Calculated properties

Compound	Space group	System	Functional	Remark	Result	lab value
RbCrRe2As3	P21/m	-	r2SCAN+rVV10	-	heat of formation -0.2 eV per atom	-
Pb2CoTaO6	Fm-3m	-	r²SCAN	-	rigidity modulus 104 GPa; Young's modulus (Y) 265 GPa	-
Tl2SeO4	C2	-	r2SCAN+rVV10	-	average volume per atom 18 Å³/atom	Tl2SeO4 (Pnma): volume = 18.84 Å³/atom (291 K, diffraction)
SrEuCu4O4	I-4m2	-	r²SCAN	-	crystal density 6.42 g/cm³; cohesive energy 4.60 eV per atom; DOS at the Fermi level 0.03 per eV per atom	-
Ir9Cu	R-3m	-	PBE	-	average volume per atom 14 Å³/atom	-
NiMnF4	P21/c	-	r2SCAN+U	-	heat of formation -2.6 eV per atom	-
GeSi2O6	C2	-	r²SCAN	-	crystal density 3.22 g/cm³; energy above the convex hull of competing phases 34 meV/atom; cohesive energy 5.92 eV per atom	-
EuSi(PO4)2	P-3	-	r²SCAN	-	theoretical direct gap Eg^dir 2.01 eV	-
NaGaTe2	I4/mcm	-	DD-RSH-CAM with spin-orbit coupling	-	theoretical DD-RSH-CAM Eg(min. direct) − Eg(fundamental) 0.25 eV	-
NaVCl3	P6322	-	PBE	-	average volume per atom 24 Å³/atom	-
WSeCl3	C2/m	-	r2SCAN+rVV10	-	average volume per atom 24 Å³/atom	-
ZrPSe	Immm	-	r²SCAN	-	crystal density 5.43 g/cm³; energy above the convex hull of competing phases 31 meV/atom; cohesive energy 5.17 eV per atom; DOS at the Fermi level 0.17 per eV per atom	-
Zr4Al11	I4/mmm	-	r²SCAN	-	average volume per atom 18 Å³/atom	-
BaInGaH2	P3m1	-	HSE06	-	theoretical bandgap 0.0 eV	-
Pa2NiPTe	P63/mmc	-	r²SCAN	-	crystal density 10.57 g/cm³; energy above the convex hull of competing phases 23 meV/atom; cohesive energy 5.63 eV per atom; DOS at the Fermi level 0.88 per eV per atom	-
cubic cesium germanium chloride	-	start: HSE06	GW (G0W0 from HSE06)	-	theoretical bandgap 1.9 eV	-
Ba3USb3	R3c	-	PBE	-	heat of formation -0.8 eV per atom	-
KBS2O8	P-4	-	r²SCAN	-	average volume per atom 13 Å³/atom	-
Fe2ZnGaAl4	Pnnm	-	r²SCAN	the magnetic order is undecided	largest site-resolved magnetic moment 1.11 μ_B; μ_0M_s 0.00 T; unsigned degree of spin polarisation at EF 0.0 %; E(lowest non-FM order) − E(FM) -2 meV per magnetic atom	-
Li2B3C3	P63/mcm	-	PBE	-	magnetization M 0.0 μ_B/atom	-
HoAgSe2	I-42d	-	r²SCAN	-	heat of formation -1.2 eV per atom	-
Mn3CoPd2As3	Amm2	-	r²SCAN	-	largest site-resolved magnetic moment 4.06 μ_B; μ_0M_s 0.94 T; unsigned degree of spin polarisation at EF 55 %; E(lowest non-FM order) − E(FM) 10.4 meV per magnetic atom	-
Co2VO4	P41	-	r2SCAN+U	-	crystal density 5.23 g/cm³; energy above the convex hull of competing phases -13 meV/atom	-
KLiSiN2	Cccm	-	HSE06	-	theoretical bandgap 4.3 eV	-
monoclinic sodium hexafluoroferrate	-	-	r2SCAN+U	-	theoretical direct gap Eg^dir 4.04 eV	-
molybdenum disulfide (MoS2)	C2/m	-	PBE	-	crystal density 4.04 g/cm³; energy above the convex hull of competing phases 182 meV/atom; cohesive energy 4.85 eV per atom; DOS at the Fermi level 0.14 per eV per atom	MoS2 (P63/mmc): cohesive energy = 5.13 eV per atom (heats of formation); MoS2 (molybdenite, P63/mmc): density = 5.06 g/cm³
HfSiO4	I41/amd	-	DD-r2SCANH with spin-orbit coupling	-	DD-r2SCANH minimum direct gap minus fundamental gap 0.41 eV	-
CoMo2N3	P-31m	-	r²SCAN	-	crystal density 8.37 g/cm³; energy above the convex hull of competing phases 50 meV/atom; cohesive energy 5.46 eV per atom; DOS at the Fermi level 0.24 per eV per atom	-
Rb2K4S3	C2/m	-	r²SCAN	-	magnetization M 0.0 μ_B/atom	-
Fe2OCl2	I4/mmm	-	r2SCAN+U	-	crystal density 3.53 g/cm³; energy above the convex hull of competing phases 60 meV/atom	-
RbMn4As3	P4/mmm	-	PBE	-	magnetization M 0.0 μ_B/atom	-
CsBa2Ta3O10	Amm2	-	r²SCAN	-	crystal density 7.82 g/cm³; energy above the convex hull of competing phases 88 meV/atom; cohesive energy 6.65 eV per atom	-